How well do first-principles methods describe LiVO3 (C2/c)?

Band gap
- calculated, PBE: 3.00 eV
- calculated, r2SCAN+rVV10: 2.81 eV
- calculated, DD-RSH-CAM: 6.67 eV
- calculated, HSE06: 4.58 eV
- calculated, r2SCAN: 3.39 eV
- calculated, r2SCAN+U: 3.43 eV
- experiment: 3.1 eV (powder, 295 K, diffuse reflectance)

Density
- calculated, PBE: 2.86 g/cm³
- calculated, r2SCAN+U: 2.73 g/cm³
- calculated, r2SCAN+rVV10: 3.53 g/cm³
- calculated, r2SCAN: 2.73 g/cm³
- experiment: 3.0005 g/cm³ (monoclinic)
- experiment: 3.005 g/cm³ (single crystal, Archimedes)

Static dielectric constant
- calculated, r2SCAN: 7.4
- experiment: 20 (single crystal, along Z)